First-principles data

crystal	symmetry	case	method	remark	result	measured
YbTe	Fm-3m	-	PBE	doubtful	atomic volume 32 Å3/atom	volume 32.25 Å³/atom (diffraction)
Cu5Mg3	#21	+1% uniaxial strain along [001]	PBEsol	-	cell length a 5.303 Å; length of lattice vector b 7.811 Å; length of lattice vector c 5.378 Å; mass per unit volume 5.825 g/cm3; average distance from each atom to its closest neighbor 2.622 Å; shortest center-to-vertex distance in the Mg coordination polyhedron 2.599 Å	-
NiAs-type nickel bismuthide	#194	+2% uniaxial strain along [0001], other dimensions held	optB88-vdW	-	DOS near EF (about ±0.2 eV) 0.675 states/eV per atom; average electron speed at the Fermi level 6.019 10⁵ m/s; strain energy 2.899 meV/atom; uniaxial tensile stress (negative in compression) 2.287 GPa	-
Al8Co3Ni5	#47	-	SevenNet-l3i5 (machine-learned potential)	-	atomic volume 12 Å3/atom	-
Nb4C2PS	#187	-1.2% biaxial strain in the (0001) plane	PBE	-	DOS near EF (about ±0.2 eV) 0.428 states/eV per atom; strain energy 3.631 meV/atom; average in-plane stress (tensile positive) -3.447 GPa	-
GaInO3	#140	-	PBEsol	-	theoretical smallest valence-to-conduction band gap at the same k-point 0.499 eV	GaInO3 (β-Ga2O3 type, C2/m): band gap 3.3 eV (approximate)
Lu2ScInN4	R3m	-	PBEsol	-	me* 0.37 m₀	-
A15 triniobium aluminide	#223	-	PBEsol	-	formation energy per atom -0.2 eV atom⁻¹	formation enthalpy -77 kJ/mol (powder, 298 K, Knudsen effusion vapour pressure)
CdSnO3	R32	at 5 GPa	PBEsol	-	cell length a 5.524 Å; length of lattice vector c 14.17 Å; mass per unit volume 7.426 g/cm3; average distance from each atom to its closest neighbor 2.092 Å; Cd-site bond length averaged over the 6 nearest neighbours 2.296 Å	CdSnO3 (perovskite type, Pnma) at ambient pressure: density 7.615 g/cm³ (X-ray cell volume)
CuSnO2	#129	-	PBE+D3	-	atomic volume 15 Å3/atom	-
In2ClBr	-	2D sheet, +2% biaxial strain in its plane	GLLB-SC	-	theoretical smallest valence-to-conduction band gap at the same k-point 4.211 eV	-
CuCo2	#123	-	WC	-	net magnetic moment μ 1.2 μ_B/atom	-